hybrid DFT (HSE06) predicts that RbBi2NbSe6 (C2/m) has a theoretical band gap of 0.7 eV.
B3PW91 predicts that Ba3As2Bi (P-62m) has a theoretical band gap of 1.1 eV.
DFT (PBEsol) predicts that BaPdAgBiSb (Pma2) (at 4.5 GPa) has a theoretical band gap of 0.0 eV.
DFT (r2SCAN) predicts that Y6Sc2CN (P4/mmm) has a theoretical band gap of 0.0 eV.
SOGGA11-X gives Cs2NaYbCl6 (Fm-3m) (+2.4% biaxial strain in the (001) plane, other dimensions held) (remark: 4f levels left out) a theoretical band gap of 8.1 eV. When Cs2NaYbCl6 (Fm-3m) is measured, the optical gap is 4.12 eV (nanostructure, UV-vis absorption).
DFT (PBEsol) gives HfWTi2Si4 (Pmm2) (at 3 GPa) a theoretical band gap of 0.0 eV.
hybrid DFT (HSE06) predicts that Na2YLaTe4 (P2/m) has a theoretical band gap of 2.0 eV.
DFT (PBEsol) gives La2Pt3ZnSb4 (P-4m2) a theoretical band gap of 0.0 eV.
DFT (PBEsol) gives RbPbBi (P63mc) a theoretical band gap of 0.2 eV.
DFT (PBEsol) predicts that HfCo2NiSi5 (P3m1) has a theoretical band gap of 0.0 eV.
EV93 predicts that Zn3STe2 (Imm2) has a theoretical band gap of 1.7 eV.
hybrid DFT (HSE06) predicts that TaAs2 (tantalum diarsenide) (C2/m) has a theoretical band gap of 0.0 eV.
hybrid DFT (HSE06) predicts that MoSn2S2Se4 (P3m1) (at 6 GPa) has a theoretical band gap of 0.0 eV.
HSE06+D3(BJ) gives TaSn3SSe7 (P3m1) (-0.5% biaxial strain in the (0001) plane) a theoretical band gap of 0.0 eV.
DFT (PBEsol) gives V5CoSi2 (P-4m2) (+3.6% uniaxial strain along [110]) a theoretical band gap of 0.0 eV.
HSE06+D3(BJ) predicts that Zr3S4Te2 (P-3m1) has a theoretical band gap of 0.0 eV.
M06-SX predicts that Rb3TaSeTe3 (Cmc21) (Cm order with 40% unlike pairs) has a theoretical band gap of 2.5 eV.
r2SCAN+D3(BJ) predicts that C2H4FNS (P-1) (at 3 GPa) (remark: doubtful: this method may have relaxed the cell to another structure than the given one) has a theoretical band gap of 2.9 eV.
hybrid DFT (HSE06) predicts that Rh5Al3 (Cmmm) has a theoretical band gap of 0.0 eV.
hybrid DFT (HSE06) gives SnHg2STe2 (C2/m) a theoretical band gap of 0.0 eV.
DFT (LDA) predicts that PdCu4Mg3Zn (Fmm2) has a theoretical band gap of 0.0 eV.
r2SCAN+rVV10 predicts that Sc2CoGaGe (C2/m) (on the lattice of Sc2CoSiGe) has a theoretical band gap of 0.0 eV.
DFT (r2SCAN) gives CaO (P63/mmc) a theoretical band gap of 3.7 eV. Experiment gives CaO (Fm-3m) a band gap of 7.03 eV.
GW (G0W0 from HSE06) predicts that C10H6O6 (C2/c) (at 1.5 GPa) has a theoretical band gap of 4.8 eV.